DFT-HSE06 run on gallium aluminum iridium oxide (Ga3Al8IrO18) (P2_1/m, #11) finished: calculated band gap = 3.8 eV
DFT-HSE06 run on sodium hexafluoroniobate (R-3, #148) finished: calculated band gap = 7.8 eV
DFT-r2SCAN run on silver tantalate (C2/m, #12) finished: calculated band gap = 2.2 eV
DFT-r2SCAN run on cadmium tin telluride (Cd2Sn7Te10) (P-3m1, #164) finished: calculated band gap = 0.0 eV
DFT-HSE06 run on AgHg(BF4)F6 (R-3) finished: calculated band gap = 3.2 eV
HSE06 with spin-orbit coupling run on beryllium tin phosphide (BeSnP2) (I-42d, #122) finished: calculated band gap = 1.6 eV
G0W0 with spin-orbit coupling run on lutetium yttrium oxide (LuYO3) (R-3, #148) finished: calculated band gap = 6.4 eV
HSEsol run on Ga4Mg7PbAg4Se16 (P-4, #81) finished: calculated band gap = 1.2 eV
DFT-HSE06 run on AgSbO3 (Pnn2) finished: calculated band gap = 2.2 eV; vs measured: AgSbO3 (phase not stated): band gap 2.4 eV
DD-RSH-CAM with spin-orbit coupling run on YSiTe3 (P2_1/c, #14) finished: calculated band gap = 1.8 eV
r2SCANh run on Ag14BiIn7Ga6O28 (P-3) finished: calculated band gap = 1.7 eV
an optimally tuned hybrid with spin-orbit coupling run on magnesium cadmium zinc sulfide (Mg2CdZn2S5) (Pmm2, #25) finished: calculated band gap = 4.0 eV
DFT-HSE06 run on Sr2Cu2CoO2S2 (I4/mmm) finished: calculated band gap = 2.6 eV
r2SCAN+rVV10 run on manganese thorium nitride (MnTh2N3) (Immm, #71) finished: calculated band gap = 0.0 eV
r2SCAN+rVV10 run on AgCuReCl6 (P21) finished: calculated band gap = 1.1 eV
DFT-HSE06 run on Cu2B3N3I2 (P321) finished: calculated band gap = 3.3 eV
DFT-HSE06 run on sodium gallium titanium oxide (NaGaTi2O6) (Cmcm, #63) finished: calculated band gap = 4.8 eV
vdW-DF-cx run on Mo4As3S8 (P-3, #147) finished: calculated band gap = 0.6 eV
DFT-r2SCAN run on yttrium gallium sulfide (Y3GaS6) (Cmc2_1, #36) finished: calculated band gap = 2.5 eV; vs measured: band gap 2.88 eV (powder, optical absorption edge)
an optimally tuned hybrid with spin-orbit coupling run on HgF2·H2O (P2_1/c, #14) finished: calculated band gap = 4.5 eV
r2SCAN+rVV10 run on Ca(OH)2 (P-3m1) finished: calculated band gap = 4.9 eV
DFT-r2SCAN run on rhenium monoxide (P-3m1, #164), non-spin-polarized finished: calculated band gap = 0.0 eV
DD-r2SCANH with spin-orbit coupling run on ScBi2O4I (P4/mmm, #123) finished: calculated band gap = 2.4 eV
DFT-HSE06 run on yttrium aluminum nitride (YAl4N5) (P6_3mc, #186) finished: calculated band gap = 3.8 eV